Calculated properties

* Hf4Al3C6 (P63/mmc): HSE calculated E_gap 0.0 eV
* rhombohedral Ni7GeC32O32 (R3): r2SCAN+rVV10 calculated E_gap 1.6 eV
* monoclinic GeAsTe3 (P21/m): HSE06+D3 calculated E_gap 0.0 eV
* monoclinic Ir8MnAs23 (Pm): HSE calculated E_gap 0.2 eV
* tetragonal LaTlLiTe4 (P4/nmm): r2SCAN+rVV10 calculated E_gap 0.0 eV
* hexagonal Al4SiC4 (P63mc): HSE calculated E_gap 1.9 eV; vs measured: band gap = 2.5 eV (hexagonal wurtzite-type Al4SiC4, phase modulated spectroscopic ellipsometry)
* monoclinic Ta12Bi3YO36 (Cm): r2SCANh calculated E_gap 4.3 eV
* rhombohedral GdNaS2 (R-3m): HSE calculated E_gap 3.2 eV; vs measured: GdNaS2 (R-3m): band gap = 3.76 eV (doped, band edge in photoluminescence excitation)
* PdV2O6 (P-1): HSE calculated E_gap 2.1 eV
* monoclinic Ag2SiS3 (P21/c): r2SCANh calculated E_gap 2.5 eV
* triclinic CaSi2B2O8 (P-1): HSE calculated E_gap 8.0 eV
* monoclinic W7VZn16O32 (C2): r2SCAN+U calculated E_gap 0.0 eV
* orthorhombic UPbO4 (Pbcm): an optimally tuned hybrid with spin-orbit coupling calculated E_gap 2.8 eV
* hexagonal Ac3Ca (P63/mmc): GGA-PBEsol calculated E_gap 0.0 eV
* Rb2PaF7 (C2/c): HSE calculated E_gap 6.4 eV
* rhombohedral In2Cd2O5 (R3m), start: HSE06: GW (G0W0 from HSE06) calculated E_gap 2.2 eV
* monoclinic AlKTe2 (C2/c): HSE calculated E_gap 2.8 eV
* monoclinic W2ScCuO8 (C2/c): HSE calculated E_gap 1.9 eV
* Cu8MnAl15O32 (C2/m): r2SCAN+U calculated E_gap 0.0 eV
* tetragonal In2SeS2 (I41md): G0W0 with spin-orbit coupling calculated E_gap 3.2 eV
* cubic InRe8Ce8Ca7H48 (F-43m): HSE calculated E_gap 0.3 eV
* monoclinic CdLiNaO2 (C2/m): HSE calculated E_gap 2.8 eV
* hexagonal NaBC (P63/mmc): HSE calculated E_gap 1.8 eV
* rhombohedral BiSrBaSbO6 (R3): HSE calculated E_gap 3.1 eV